We ran r²SCAN+rVV10 on Ga<sub>2</sub>ZnSiAs<sub>4</sub> in P-42m and found that its cell volume per atom is 21.9 Å³/atom.
We ran r2SCAN meta-GGA on AlLiNa in Imma and found that its cell volume per atom is 22.0 Å³/atom.
We ran r²SCAN+rVV10 on Cd<sub>2</sub>Ba<sub>2</sub>As<sub>3</sub> in C2/m and found that its cell volume per atom is 28.6 Å³/atom. Experiment gives it a volume of 28.50 Å³/atom (170 K, diffraction).
We ran HSE06+D3 on ScSeHS in Cmc2<sub>1</sub> and found that its cell volume per atom is 20.6 Å³/atom.
When ScAsPo in P4/nmm is calculated with r²SCAN+rVV10, the cell volume per atom is 25.2 Å³/atom.
We ran r2SCAN meta-GGA on SnAl<sub>4</sub>Cu<sub>3</sub>Mg in I-4m2 and found that its cell volume per atom is 17.0 Å³/atom.
We ran r2SCAN meta-GGA on Co4Cu3Be2Al3 in P4/mmm and found that its cell volume per atom is 10.6 Å³/atom.
We ran r2SCAN meta-GGA on TlAs<sub>2</sub>O<sub>6</sub> in P-31m and found that its cell volume per atom is 12.3 Å³/atom.
We ran optB86b-vdW on As<sub>2</sub>PTe<sub>3</sub>I<sub>3</sub> in P31m and found that its cell volume per atom is 31.0 Å³/atom.
We ran r²SCAN+rVV10 on LaLuBiO2 in C2/m and found that its cell volume per atom is 20.9 Å³/atom.
When Pd3GaAl5 in P3m1 is calculated with r2SCAN meta-GGA, the cell volume per atom is 17.1 Å³/atom.
We ran r²SCAN+rVV10 on BiLi<sub>2</sub> in Cmcm and found that its cell volume per atom is 21.3 Å³/atom.
We ran DFT (PBEsol) on RhOsTi<sub>2</sub> in Fm-3m and found that its cell volume per atom is 14.4 Å³/atom.
We ran r²SCAN+rVV10 on SnPo in R-3m and found that its cell volume per atom is 35.0 Å³/atom.
When NbS<sub>2</sub>ICl in P-1 is calculated with vdW-DF-cx, the cell volume per atom is 24.7 Å³/atom.
We ran r²SCAN+rVV10 on NH<sub>4</sub>BF<sub>4</sub> in F-43m and found that its cell volume per atom is 9.3 Å³/atom. In the lab, NH4BF4 (Pnma) shows a volume of 9.38 Å³/atom (diffraction).
We ran DFT (PBEsol) on ZrNbZn4 in F-43m and found that its cell volume per atom is 15.2 Å³/atom.
When CdZn3Ti2O8 in C2 is calculated with r2SCAN meta-GGA, the cell volume per atom is 11.5 Å³/atom.
When SnYb in P4/mmm is calculated with r2SCAN meta-GGA, the cell volume per atom is 26.4 Å³/atom. Measurements on SnYb (P4/mmm) find a volume of 27.06 Å³/atom (diffraction).
We ran r²SCAN+rVV10 on CuCa in P6<sub>3</sub>/mmc and found that its cell volume per atom is 26.2 Å³/atom.
When ScMg<sub>4</sub>O<sub>4</sub>N in I4/m is calculated with r2SCAN meta-GGA, the cell volume per atom is 9.9 Å³/atom.
When AsTeCl in C2/m is calculated with rev-vdW-DF2, the cell volume per atom is 26.8 Å³/atom.
When IrSrN in P4<sub>2</sub>/mmc is calculated with r2SCAN meta-GGA, the cell volume per atom is 18.6 Å³/atom.
When HfCdF<sub>6</sub> in R-3 is calculated with r2SCAN meta-GGA, the cell volume per atom is 17.1 Å³/atom.
We ran r2SCAN meta-GGA on SnRhRuZr in F-43m and found that its cell volume per atom is 16.9 Å³/atom.
We ran HSE06+D3 on GaTe4(NH2) in P1 and found that its cell volume per atom is 22.1 Å³/atom.
When Ga<sub>11</sub>InB<sub>4</sub>O<sub>24</sub> in Pm is calculated with r2SCAN meta-GGA, the cell volume per atom is 9.4 Å³/atom.
When Ag4(PO4)I in P21/m is calculated with r2SCAN meta-GGA, the cell volume per atom is 16.6 Å³/atom.
We ran r2SCAN meta-GGA on Rh2IrH2 in I4/mmm and found that its cell volume per atom is 9.3 Å³/atom.
We ran r2SCAN meta-GGA on ZnBe<sub>4</sub>Pd in F-43m and found that its cell volume per atom is 9.7 Å³/atom.
We ran HSE06 hybrid DFT on orthorhombic Ca<sub>2</sub>Si and found that its cell volume per atom is 27.7 Å³/atom.
We ran r2SCAN meta-GGA on Sr2Ir5B4 in Fmmm and found that its cell volume per atom is 14.4 Å³/atom.